Computed values

Within DFT (LDA), orthorhombic CrI<sub>2</sub> (remark: doubtful: it relaxed to a cell whose proportions differ from the given one's by over 8%) is found to have an average volume per atom of 29.7 Å^3/atom. In experiments on it, the volume is 33.43 Å³/atom (diffraction).

Within DFT-r2SCAN, NaMnBi [P4/nmm, tetragonal] (remark: doubtful) is found to have a CBM effective mass of 0.76 m_0.

Within DFT-HSE06, BaSrHfS<sub>4</sub> [Cmmm, orthorhombic] (+1% biaxial strain in the (001) plane) is found to have an average volume per atom of 27.0 Å^3/atom.

KNaMnH<sub>6</sub> [I-4m2, tetragonal] was studied in DFT (LDA), where its maximum site-projected spin moment equals 2.978 Bohr magnetons.

Within DFT-r2SCAN, ScHfZr<sub>2</sub>N<sub>4</sub> [P2/m, monoclinic] is found to have a density of states within about 0.2 eV of the Fermi energy of 0.269 states/eV per atom, an arithmetic mean of the Voigt and Reuss shear moduli of 172.5 GPa, a VRH-averaged elastic modulus E of 422.2 GPa, a Poisson's ratio (Hill) of 0.224, a v<sub>L</sub> (polycrystal) of 7.707 km s⁻¹ and a speed of sound (shear waves, polycrystal) of 4.598 km s⁻¹.

Within rVV10, C<sub>6</sub>Cl<sub>4</sub>O<sub>6</sub>Ru<sub>2</sub> [C2/m, monoclinic] (at 2 GPa) is found to have an average volume per atom of 16.4 Å^3/atom.

Within TPSS, MnPd<sub>5</sub>Si [P4/mmm, tetragonal] (+1.2% biaxial strain in the (001) plane) is found to have a net spin moment of 0.59 μB per atom.

Pb<sub>4</sub>Fe<sub>3</sub>O<sub>8</sub>Cl [P4/mmm, tetragonal] (at 6 GPa) was studied in DFT-r2SCAN, where its density of states within about 0.4 eV of the Fermi energy equals 0.182 states/eV per atom, its spin polarization near the Fermi level equals -59.12 % and its maximum site-projected spin moment equals 4.082 Bohr magnetons. Measurements on Pb4Fe3O8Cl (P4/mmm) at ambient pressure find an ordered moment of 3.94 μB (for Fe, 10 K, neutron powder diffraction).

Au<sub>2</sub>CuSn [Fm-3m, cubic] (at 4 GPa) was studied in DFT-r2SCAN, where its lattice parameter a equals 6.496 Å, its ρ<sub>calc</sub> equals 13.96 g/cm^3, its nearest-neighbor distance averaged over all atoms equals 2.813 Å and its mean distance between the gold site and the 8 closest atoms equals 2.813 Å.

Within DFT-r2SCAN, Au2AgSn [R3m] (on the lattice of Au2CuSn) is found to have a nearest-neighbor distance averaged over all atoms of 2.681 Å and a mean distance between the silver site and the 7 closest atoms of 2.687 Å.

Within rev-vdW-DF2, Y<sub>2</sub>Sc<sub>2</sub>O [P4/mmm, tetragonal] (at 4 GPa) is found to have an average volume per atom of 20.1 Å^3/atom.

Within DFT-PBEsol, PuRu [Pm-3m, cubic] (remark: doubtful) is found to have a lattice parameter a of 3.322 Å, a ρ<sub>calc</sub> of 15.63 g/cm^3, a nearest-neighbor distance averaged over all atoms of 2.877 Å, a shortest bond length from Pu to its first coordination sphere of 2.877 Å and a maximum first-shell Pu–neighbour separation r<sub>max</sub> of 2.877 Å. Measurements on PuRu (Pm-3m) find a = 3.363 Å (CsCl type) and a density of 14.87 g/cm³ (CsCl type, X-ray density).

HfZrAsP [P-6m2, hexagonal] was studied in DFT (LDA), where its average volume per atom equals 18.2 Å^3/atom.

Within DFT (LDA), Rb<sub>2</sub>LiAlH<sub>6</sub> [Fm-3m, cubic] is found to have a ΔH<sub>f</sub> of -0.40 eV per atom.

C2N2Te3 [Pnma] was studied in r2SCAN+rVV10, where its CBM effective mass equals 0.62 m_0.

LiVPt2 [P4/mmm] was studied in MACE-MPA-0 (machine-learned potential), where its bulk modulus K equals 132 GPa.

ZnIn<sub>2</sub>SnP<sub>4</sub> [Amm2, orthorhombic] was studied in WC (remark: doubtful: it includes the strain energy of another functional's geometry), where its configurational energy (I-42m ordering taken as zero) equals 23.82 meV/atom.

MgHfPtZn [P-42m] was studied in PET-OMat-S (machine-learned potential), where its speed of sound (shear waves, polycrystal) equals 1.963 km s⁻¹ and its elastic Debye temperature θ<sub>D</sub> equals 253.7 K.

Within DFT-HSE06, Be2Cd3SSe4 [I-4m2] (+3% biaxial strain in the (001) plane, other dimensions held) is found to have a theoretical minimum direct energy gap of 1.928 eV, a strain energy per atom of 14.75 meV/atom and a mean biaxial stress (tension positive) of 3.435 GPa.

Within r2SCAN+rVV10, Ba<sub>3</sub>MnSb<sub>2</sub>O<sub>6</sub> [P-3m1, trigonal] (at 6 GPa) is found to have a net spin moment of 0.37 μB per atom.

Within DFT-r2SCAN, Hf<sub>3</sub>Te [I-4, tetragonal] is found to have a bulk modulus K of 122 GPa.

Within DFT-PBEsol, LuNi<sub>4</sub>Ga<sub>2</sub>Al [R-3m, rhombohedral] is found to have a density of states within about 0.2 eV of the Fermi energy of 0.495 states/eV per atom.

Within optB88-vdW, Ti3TaAl2N2 [P3m1] is found to have a density of states within about 0.4 eV of the Fermi energy of 0.432 states/eV per atom.

Within MACE-MPA-0 (machine-learned potential), ordered Cu<sub>3</sub>Si<sub>0.5</sub>Ge<sub>0.5</sub> [Pmm2, orthorhombic] (-3% uniaxial strain along [100]) is found to have a strain energy per atom of 4.405 meV/atom and an applied uniaxial stress (σ > 0 for tension) of -3.873 GPa.